Computed values

PBE run on SnGe8Si (Cm) finished: mean atomic volume = 24.8 Å3/atom
PET-OMat-S (machine-learned potential) run on Sn2FeNbO6 (Amm2) finished: mean atomic volume = 13.9 Å3/atom
PBEsol run on Mg2Cd4S3Se3 (P3m1) finished: mean atomic volume = 25.6 Å3/atom
SevenNet-l3i5 (machine-learned potential) run on Zr2HfCN2 (P3m1) finished: mean atomic volume = 12.4 Å3/atom
PET-OMat-S (machine-learned potential) run on Fe2O3 (R-3c) finished: mean atomic volume = 10.6 Å3/atom; vs measured: volume 10.09 Å³/atom (diffraction)
PBEsol run on CaTiGa4 (P6/mmm) finished: mean atomic volume = 18.1 Å3/atom
CHGNet 0.3.0 (machine-learned potential) run on Ti4InAlO2 (P-6m2), +1.6% biaxial strain in the (10-10) plane finished: mean atomic volume = 14.3 Å3/atom
r2SCAN run on rock salt InN (Fm-3m) finished: mean atomic volume = 12.6 Å3/atom; vs measured: InN (P63mc): volume 15.39 Å³/atom (diffraction)
MEAM (force field) run on Co6FeNi7 (P4/mmm) finished: mean atomic volume = 11.2 Å3/atom
PBE run on MgZnTe2 (R-3m) finished: mean atomic volume = 25.5 Å3/atom
PBE+U run on Pb4Cr2O7 (Cmce) finished: mean atomic volume = 16.2 Å3/atom
MACE-MPA-0 (machine-learned potential) run on CuBiSCl2 (Cmcm), -2% uniaxial strain along [010] finished: mean atomic volume = 22.6 Å3/atom; vs measured: unstrained CuBiSCl2 (Cmcm): volume 21.81 Å³/atom (diffraction)
PBE run on VZr3N4 (Cmmm) finished: mean atomic volume = 11.5 Å3/atom
PBE run on SnPbS2 (P4/mmm) finished: mean atomic volume = 26.4 Å3/atom
PBE+D3(BJ) run on CdZnO2 (R3m), +2% biaxial strain in the (0001) plane finished: mean atomic volume = 14.4 Å3/atom
PBE run on SnGeSi2O8 (C2), uniaxial strain ε = -1% along [100] finished: mean atomic volume = 16.1 Å3/atom
PBEsol run on MoP2 (C2/m) finished: mean atomic volume = 14.3 Å3/atom
MACE-MPA-0 (machine-learned potential) run on LiBiZr2O6 (P4/mmm) finished: mean atomic volume = 14.4 Å3/atom
PBE run on Ca2TiTaO6 (I4/m) finished: mean atomic volume = 12.1 Å3/atom
PBEsol run on Hf4Zr2CP5 (Cm) finished: mean atomic volume = 16.7 Å3/atom
r2SCAN run on V10Pb3Si3 (P-62m) finished: mean atomic volume = 15.5 Å3/atom
PBE run on Nb3MoN4 (P-6m2) finished: mean atomic volume = 10.7 Å3/atom
MACE-MPA-0 (machine-learned potential) run on CaZn5O6 (P31m) finished: mean atomic volume = 13.2 Å3/atom
GFN1-xTB (tight binding) run on rutile TiO2 (P4_2/mnm), uniaxial strain ε = -2% along [100] finished: mean atomic volume = 9.2 Å3/atom; vs measured: unstrained TiO2 (P42/mnm): volume 10.38 Å³/atom (diffraction)
PBEsol run on SnPtS2Se2 (Imm2) finished: mean atomic volume = 24.0 Å3/atom
PBEsol run on W2O3Se3 (Cmmm) finished: mean atomic volume = 20.3 Å3/atom
PBE+D3(BJ) run on TiSnS3Se (P3m1) finished: mean atomic volume = 21.3 Å3/atom
PBE run on Fe2CoPd (R3m) finished: mean atomic volume = 12.8 Å3/atom
GFN1-xTB (tight binding) run on SiGe (P3m1) finished: mean atomic volume = 23.1 Å3/atom
PET-OMAD-S (machine-learned potential) run on Ag9Sn5 (P3m1) finished: mean atomic volume = 20.1 Å3/atom
PBEsol run on CuSbS2 (R3m) finished: mean atomic volume = 21.2 Å3/atom; vs measured: CuSbS2 (Pnma): volume 20.70 Å³/atom (diffraction)
PET-MAD-S 1.6 (machine-learned potential) run on GeSi3C4 (P3m1), +0.75% (0001) biaxial strain finished: mean atomic volume = 10.9 Å3/atom